According to r²SCAN, Sb substituting for S in S (space group P3221) (1 in 27) (remark: doubtful) has a calculated maximum bandgap in the neighbourhood of the Fermi energy of 1.176 eV. Measurements on undoped S (Fddd) find a band gap of 2.5 eV. According to GGA-PBEsol, strontium nickel tungstate (space group I4/m, No. 87) (remark: doubtful) has a calculated maximum bandgap in the neighbourhood of the Fermi energy of 0.760 eV and a calculated HOMO-LUMO gap of 0.760 eV. In the lab, it shows a band gap of 3.3 eV (powder, UV-vis diffuse reflectance). At the PBE0 level, lead zirconate titanate 50/50 (space group I4mm, No. 107) shows a calculated maximum bandgap in the neighbourhood of the Fermi energy of 4.370 eV and a calculated HOMO-LUMO gap of 4.370 eV. According to RPBE+D3, an isolated sheet of ordered Bi$_{2}$Te$_{1.5}$Se$_{1.5}$ has a calculated maximum bandgap in the neighbourhood of the Fermi energy of 0.902 eV and a calculated HOMO-LUMO gap of 0.902 eV. According to PBE+D3, Ga$_{2}$AlN$_{3}$ (space group Imm2, No. 44) has a calculated maximum bandgap in the neighbourhood of the Fermi energy of 2.578 eV and a calculated HOMO-LUMO gap of 2.578 eV. In experiments on Ga2AlN3 (alloy, P63mc), the band gap is 4.09 eV (film, photoluminescence peak). According to GGA-PBE, wurtzite aluminum monophosphide (space group P6$_{3}$mc, No. 186) has a calculated maximum bandgap in the neighbourhood of the Fermi energy of 2.092 eV and a calculated HOMO-LUMO gap of 2.092 eV. Experiment gives AlP (cubic, F-43m) a band gap of 2.42 eV. According to LDA, YScInN$_{3}$ (space group P3m1, No. 156) has a calculated maximum bandgap in the neighbourhood of the Fermi energy of 1.088 eV and a calculated HOMO-LUMO gap of 1.088 eV. According to HSE06@PBE, ordered GeS$_{0.5}$Se$_{0.5}$ (space group P2$_{1}$/m, No. 11) has a calculated maximum bandgap in the neighbourhood of the Fermi energy of 1.597 eV and a calculated HOMO-LUMO gap of 1.597 eV. As measured, GeS0.5Se0.5 (alloy, Pnma) has a band gap of 1.38 eV (polarised absorption and photoreflectance).